DFT results

Compound & Symmetry & System & Functional & Remark & Result & experiment \\
\hline
ordered Mg0.5Cd0.25Zn0.25O & P-4m2 & (001)-plane biaxial strain: +3% & HSE06 hybrid DFT & - & calculated Eg^dir 2.935 eV & - \\
Li2SiSSe2 & Imm2 & - & HSE06 hybrid DFT & - & calculated Eg^dir 1.416 eV & - \\
Al2Cs2P2S & C2/m & - & HSE12s+SOC & - & calculated Eg^dir 2.794 eV; direction-averaged hole mass mh (harmonic mean) 0.625 m0; modulus of rigidity (Hill average) 20.23 GPa; E_Hill 49.54 GPa; ν (Hill average) 0.225; polycrystalline longitudinal sound velocity 4.024 km/s & - \\
tetragonal perovskite TiPbO3 & - & shear strain of +0.75% between the [001] and [100] directions & HSE06 hybrid DFT & - & calculated Eg^dir 4.008 eV & - \\
ZnSiPBi & I212121 & - & ωB97X & - & calculated Eg^dir 4.482 eV & - \\
ordered Hf0.25Zr0.5Ti0.25O2 & Cmm2 & - & r2SCAN meta-GGA & - & calculated Eg^dir 3.063 eV & - \\
SnS2 & Pbca & on the lattice of ZrS2 & SCAN+rVV10 & - & calculated Eg^dir 0.319 eV & unstrained SnS2 (P-3m1): smallest direct gap 2.88 eV (optical measurement) \\
spinel Al2CdO4 & - & shear strain of +3% between the [110] and [001] directions & evGW0@r2SCAN & - & calculated Eg^dir 5.027 eV & - \\
LuHOSe & P21/m & - & HISS & - & calculated Eg^dir 4.165 eV & - \\
BeCaGe & F-43m & - & DFT (PBEsol) & - & calculated Eg^dir 1.360 eV & - \\
ordered Mg0.5Hg0.5SiSb2 & I-4 & - & HSE12s & - & calculated Eg^dir 0.892 eV & - \\
AlGa2NP2 & I-4m2 & -3.6% biaxial strain in (001), no Poisson relaxation & HSE06 hybrid DFT & - & calculated Eg^dir 1.406 eV & - \\
fluorite-type BaF2 & - & - & evGW@r2SCAN & doubtful: differences from other cells or methods may come from unequal k-meshes, smearings or other settings & calculated Eg^dir 11.05 eV & smallest direct gap 11.0 eV (far-UV reflectance) \\
CdIn2GeAs4 & I-42m & - & HISS+SOC & - & calculated Eg^dir 0.758 eV; direction-averaged hole mass mh (harmonic mean) 0.102 m0 & - \\
ordered Rb0.5Cs0.5InSe2 & P-6m2 & - & TM & - & calculated Eg^dir 1.546 eV & - \\
Tl2LaCsI6 & R3 & at the lattice parameters of RbLaTl2I6 & MS1 & - & calculated Eg^dir 3.167 eV & - \\
CsCl2 & C2/m & at the lattice parameters of CsBr2 & HSE06 hybrid DFT & - & calculated Eg^dir 4.242 eV & - \\
Li3PTeSe3 & Cm & +1.5% biaxial strain in (100), no Poisson relaxation & HSE06 hybrid DFT & - & calculated Eg^dir 2.586 eV & - \\
ZnCaOS & P63mc & uniaxial [11-20] strain of -0.75% & HSE06 hybrid DFT & - & calculated Eg^dir 4.051 eV & unstrained ZnCaOS (P63mc): band gap 3.7 eV (experimental value quoted from Sambrook et al. 2007) \\
ordered Cs0.25K0.25Rb0.5AgTe & I4mm & - & evGW@r2SCAN & - & calculated Eg^dir 1.987 eV & - \\
CH3Cl & Cmc21 & at 1.5 GPa & revM11 & - & calculated Eg^dir 13.07 eV & - \\
B2NP & P-4m2 & (001)-plane biaxial strain: -2% & WC & - & calculated Eg^dir 0.358 eV & - \\
SiO2 & P-3m1 & - & vdW-DF3-opt2 & - & calculated Eg^dir 6.242 eV & SiO2 (P42/mnm): optical gap 8.75 eV (single crystal, 290 K, optical absorption threshold) \\
ordered Mg0.5Zn0.5O & P63mc & at 3 GPa & DFT (PBEsol) & - & calculated Eg^dir 1.710 eV & Mg0.5Zn0.5O (alloy, P63mc): band gap 4.5 eV (film) \\